DFT results

Compound, Symmetry, System, Theory, Remark, Result, measured
the gas-phase abstraction GeH4 + H → GeH3 + H2, -, -, PBE0-D3(BJ)//ωB97X-D3(BJ), -, 298 K reaction enthalpy -70.5 kJ mol⁻¹, -
atomic Cl on the Pt(111) surface, -, "2.1 Cl atoms/nm², most stable site", r2SCAN+rVV10 on rescaled rev-vdW-DF2 geometries, the same calculation in rev-vdW-DF2 missed its lab check on pure metals, "adsorption energy (Cl taken from gaseous HCl minus ½ H2, negative if exothermic) -0.66 eV", -
InP (indium phosphide), "F-43m, cubic", "(111) CTB, rotation twin, p = 2×10²⁰ cm⁻³", r²SCAN, -, "excess volume per unit fault area, ΔV/A 0.013 Å", -
Ni-Al compound NiAl, "Pm-3m, cubic", "tungsten diffusing by the vacancy mechanism, Ni-substitutional, in a pair with V_Ni, rich limits at Δμ_i = 0 or zero vacancy formation energy, whichever is reached first, without other compounds", PBEsol on r2SCAN geometries, the same calculation in r2SCAN missed its lab check; an upper bound; diffusion in real samples may be far faster, "activation energy of diffusion with equilibrium vacancies, Ni-rich 3.68 eV; activation energy of diffusion with equilibrium vacancies, Al-rich 2.57 eV", -
ZrO2 in the monoclinic P21/c phase with cation-site fractions of 6.25% Y and 3.12% Ge and a compensating O-site vacancy fraction of 1.56%, -, "σ = 0, single SQS configuration, Zr29Y2GeO63", r2SCAN+rVV10, -, β angle 99.4 deg; V/N_cation 35.40 Å3, -
A15 Nb3Os, -, r²SCAN geometry, LAK + Boltzmann transport with a constant relaxation time, the same calculation in r2SCAN missed its lab check on Hall coefficients for a constant mean free path, low-field Hall coefficient R_0 at T = 295 K -0.058 ×10⁻¹⁰ m³/C, -
interstitial oxygen in amorphous indium gallium zinc oxide (In:Ga:Zn = 3:1:2), -, "peroxide site, bond lengths at q = 0: O(1)–Ga 1.89 Å, O(1)–In 2.25 Å, O(2)–In 2.29 and 2.31 Å", HSE, "a learned potential made the glass; not checked against measurements, and a related check on crystals missed; a single hole may be bound too weakly; one site in one model; a lower form of another sort isn't counted", effective correlation energy U -1.88 eV, -
gas-phase reaction TeH(OSiMe3) → TeH + OSiMe3, -, -, PBE0-D3(BJ), -, interatomic distance from tellurium to the oxygen atom of the leaving ligand in the reactant 1.950 Å; total Wiberg-Mayer bond order to the dissociating ligand 0.81; relaxed force constant (1/compliance constant) of the scissile bond 329 N/m; Bader charge of the leaving ligand in the reactant -0.57 e; vertical electronic dissociation energy (unrelaxed fragments) 281 kJ mol⁻¹, -
wurtzite ZnO with Na on 25% of the cation sites and Ga on 25% of the cation sites, -, "stress-free, one quasi-random Zn24Na12Ga12O48 cell", r2SCAN+rVV10, -, density 4.843 g/cc, -
the gas-phase reaction GaH3(NCMe) → GaH3 + MeCN, -, NCMe: acetonitrile, a collision-limit estimate on PBE0-D3(BJ), not checked against measurements, log10 of the upper limit to the high-pressure-limit rate constant (s⁻¹) at 200 °C 9.8; log10 of the upper limit to the high-pressure-limit rate constant (s⁻¹) at 300 °C 10.9; log10 of the upper limit to the high-pressure-limit rate constant (s⁻¹) at 400 °C 11.7, -
α-cristobalite SiO2(101) with 4.9 F per nm², -, "reaction Si* + F* + H2(g) → SiH* + HF(g) at a top Si atom (originally bonded to 3 O and 1 F), 1.63 nm² cell", HSE06-D3(BJ)//r2SCAN+rVV10, not checked against measurements, reaction energy ΔE for taking up the ligand 1.27 eV, -
"Ru (0001), bare", -, "reaction [C4H9S]* + RuCpEt(CO)2 → Et* + [C4H9S]Ru(C5H5)(CO)2 (RuCpEt(CO)2 = dicarbonyl(cyclopentadienyl)(ethyl)ruthenium) at a full inhibitor layer of butanethiol (bound by BuSH → C4H9S* + ½ H2; 5.7 per nm²), A = 1.57 nm², P = 10 Pa", transition-state theory on r2SCAN+rVV10, "not checked against measurements; from a constrained structure, not a true saddle; with estimated vibrations", "log10(A / s⁻¹) for the reaction from the adsorbed state at 250 °C 11.1; lg(k/s⁻¹) for the reaction starting from the adsorbed state, 250 °C -42.9", -
SiHN(CH3)2 adsorbed on the Si-terminated Mo3Si(110) surface, -, -, rev-vdW-DF2, "some starts fell apart, so it may be short-lived", shortest N–Mo bond length between adsorbate and surface 2.35 Å; shortest bond from adsorbate Si to surface Si 2.34 Å; shortest Si–Mo bond length between adsorbate and surface 2.48 Å; r(C–N) within the adsorbate 1.48 Å; r(N–Si) within the adsorbate 1.85 Å; r(Si–H) within the adsorbate 1.51 Å, -
cristobalite-like GeSe2, "I-42d, tetragonal", "nitrogen-on-selenium substitution, optimal growth conditions for doping, N at -1.03 eV and Se at -0.42 eV on a chemical-potential scale where the pure elements are 0", r2SCAN+rVV10 with HSE06 band edges, not checked against measurements, formation energy in the +1 charge state with the Fermi level at the valence band maximum 3.17 eV; formation energy in the -1 charge state with the Fermi level at the valence band maximum 3.63 eV; defect formation energy at mid-gap 2.44 eV, -
gas-phase reaction SnH3(NMe2) → SnH2 + HNMe2, -, -, r2SCAN-D4//PBE0-D3(BJ), not checked against measurements, one-step activation enthalpy at 298 K 161.1 kJ mol⁻¹, -
a single Cu adatom on Cu(100) with Mn in a quarter of its top layer, -, -, transition-state theory on r2SCAN+rVV10 with PBEsol's prefactor, not checked against measurements; the added element's arrangement is assumed, jump rate per path along the easiest diffusion direction at 25 °C 92 s⁻¹; jump rate per path along the easiest diffusion direction at 100 °C 13000 s⁻¹; jump rate per path along the easiest diffusion direction at 250 °C 3.4e+06 s⁻¹; jump rate per path along the easiest diffusion direction at 400 °C 7.6e+07 s⁻¹, -
"one hafnium atom on an unsupported, defect-free monolayer of 1H-MoSe2", -, -, rev-vdW-DF2 on r2SCAN+rVV10 geometries, "the same calculation in r2SCAN+rVV10 missed its lab check; the top is a crossing of two electronic states; a lower path may be missing; the highest hop lies on one face, not in the crossing", "energy of the transition state for crossing the sheet, with the free atom as zero -1.84 eV", -
gaseous PFBr⁻, -, "singlet, anion of: bromofluorophosphorus", ωB97X-D3(BJ), -, internuclear separation R(P–F) 1.676 Å; internuclear separation R(P–Br) 2.327 Å; bromine–phosphorus–fluorine angle 97 deg, -
Ga, Cmcm, -, RPBE, the lattice has imaginary phonons at 295 K in one or more functionals, unit-cell edge length a 2.846 Å; b-axis lattice constant 8.2643 Å; unit-cell parameter c 3.3895 Å, "a = 2.9, b = 8.13, c = 3.17 Å (257 K, diffraction, on the paper's own axes)"
the gas-phase dissociation SiMe3Br → SiMe3 + Br, -, -, r2SCAN-D4//ωB97X-D3(BJ), not checked against measurements, bond dissociation energy at 0 K 4.25 eV, -
Ge3≡Ge• dangling bond near the SiO2/Ge(001) interface, -, "0.7 Å into the Ge from interface 1, total charge 0, reaction: Ge• + H2 → Ge-H + H", HISS + transition-state theory with a kT/h prefactor, one path at one site in one model; not checked against measurements, log10 of the ZPE-corrected forward rate constant in s⁻¹ at 125 °C -4.0; log10 of the ZPE-corrected forward rate constant in s⁻¹ at 400 °C 3.1, -
clean TiN(100), -, "surface Ti atom (bonded to 5 N, and to S of the adsorbate; 0.1 Å below the adsorbate-free surface's top heavy atom) beside intact adsorbed HexSH, 0.86 nm⁻² coverage", PBEsol ΔSCF on r2SCAN+rVV10 geometries, "its lab check passed, but had no case like this", Ti 2p3/2 core-level shift with respect to the substrate line 0.06 eV, -
interstitial Nb in amorphous W2N, -, "relaxed from the largest voids, site-averaged", RPBE on r2SCAN geometries, not checked against measurements; a learned potential made the glass; the glass settled further at some sites, incorporation energy with respect to bulk Nb -0.36 eV, -
Si–Ge bond oxidation in Si(SiH3)2(OH)-GeH3 (SiGe cluster model) by aqueous H2O2, -, "stepwise oxidation mechanism, 3 additional explicit waters, etchant concentration 1 mol/L", r2SCAN-D4/SMD//B3LYP-D4, this method missed its lab check; ωB97M-V's barriers for Ge and SiGe are far above those from measured etch rates, activation free energy at 25 °C (largest rise from the reactants or any earlier minimum) 63.5 kJ mol⁻¹; log10 of the Eyring rate constant per bond (s⁻¹) at 25 °C and 1 M etchant 1.7, -
InGaZnO4, P2/m, "Zn on Ga's site next to Zn on Ga's site, Ga and Zn ordered in rows, charge -1, spin 1/2, about Cs symmetry, nucleus: O with 1 Zn at 1.98 Å and 3 In at 2.17 Å, 2.87 Å from the atom with the most spin", PBEsol on HSE06 geometries, -, ¹⁷O hyperfine coupling (A_xx + A_yy + A_zz)/3 -5.09 MHz; ¹⁷O dipolar hyperfine coupling T (A∥ = a_iso + 2T) -8.86 MHz; ¹⁷O quadrupole coupling constant -0.67 MHz; Voronoi atomic spin population ρ 0.053 electrons, -
gas-phase reaction Ru(iPr-amd)2(CO)2 + NH3 → Ru(NH2)(iPr-amd)(CO)2 + HiPr-amd, -, "iPr-amd: N,N'-diisopropylacetamidinato", ωB97M(2)//PBE0-D3(BJ), not checked against measurements, ΔH_298K for the reaction 148.8 kJ mol⁻¹, -
Ga dangling bond back-bonded to three N atoms near the interface of SiO2 on the polar faces of GaN, -, "0.7 Å into the GaN from interface 1, the Ga face, (0001), of GaN against SiO2, total charge 0, reaction: Ga• + H2O → Ga-OH + H", HSE, "one path at one site in one model; the dangling bond's spin starts on another atom; the released atom ends up bonded, not free; more than one step, with one saddle converged; not checked against measurements", E_TS relative to neutral DB + H2O(g) 0.65 eV, -
"CH3CNC(CH3)NC(CH2)CH2_ad → CH2C(CH2)NC(CH3)NCCH2_ad + H_ad on δ-Ni2Si (100) (Ni-terminated, axes b < a < c)", -, -, harmonic transition-state theory on optB88-vdW//rev-vdW-DF2, the same calculation in rev-vdW-DF2 missed its lab check on barriers, "log10 of the rate constant of the forward reaction in s⁻¹ at 200 °C 5.1; log10 of the rate constant of the forward reaction in s⁻¹ at 300 °C 6.3; log10 of the rate constant of the forward reaction in s⁻¹ at 400 °C 7.2; log10(k_rev/s⁻¹) at 300 °C, per site at unit coverages 7.4", -
amorphous InGaO_x (In/Ga = 1/2), -, H on metal at an O vacancy holding two H (charge 0), HSE06 on r2SCAN geometries, "such values missed their lab check, which had only other elements; a learned potential made the glass; some sites include a lasting rearrangement of the glass", "magnitude of the ²H NQCC C_Q, 4-site average 0.071 MHz; min abs(C_Q) for ²H over 4 sites 0.029 MHz; maximum magnitude of the ²H quadrupolar coupling constant C_Q over 4 sites 0.099 MHz; SD (1σ) of abs(C_Q) for ²H over 4 sites 0.030 MHz", -
the gas-phase ligand exchange Ru(MeCp)2 + AlH3 → RuH(MeCp) + AlH2(MeCp), -, -, PW6B95-D3(BJ)//ωB97X-D3(BJ), not checked against measurements, 298 K enthalpy of the transition structure for elementary step 1 of 2 on the singlet PES relative to infinitely separated reactants 59.8 kJ mol⁻¹, -
amorphous indium gallium zinc oxide with an atomic ratio of In:Ga:Zn = 4:1:1, -, "O atom (neighbours Ga at 1.94 Å (which has 4 O), Ga at 1.98 Å (3 O), In at 2.23 Å (6 O), In at 2.41 Å (5 O); 1.71 Å from the defect) at an O vacancy (charge 0; the missing O was bonded to 1 In and 2 Ga; nearest metals Ga at 1.4 Å, In at 1.9 Å, Ga at 2.0 Å, In at 3.5 Å and In at 3.6 Å)", r²SCAN, such values missed their lab check; a learned potential made the glass, NQCC C_Q for ¹⁷O 2.79 MHz; η (EFG) 0.45, -
monoclinic HfO2, P21/c, "interstitial Rh, net spin 1 μB at charge 0 and 0 μB at charge -1", HISS, one charge is never the lowest (negative U); a lower electronic state was found; one vibration describes it poorly; such values missed their lab check, "Huang–Rhys factor S for relaxation in charge state 0 from the geometry of charge state -1 67; effective phonon energy ħΩ in charge state 0, along the 0/-1 configuration coordinate 17 meV; Huang–Rhys factor S for relaxation in charge state -1 from the geometry of charge state 0 95; effective phonon energy ħΩ in charge state -1, along the 0/-1 configuration coordinate 19 meV", -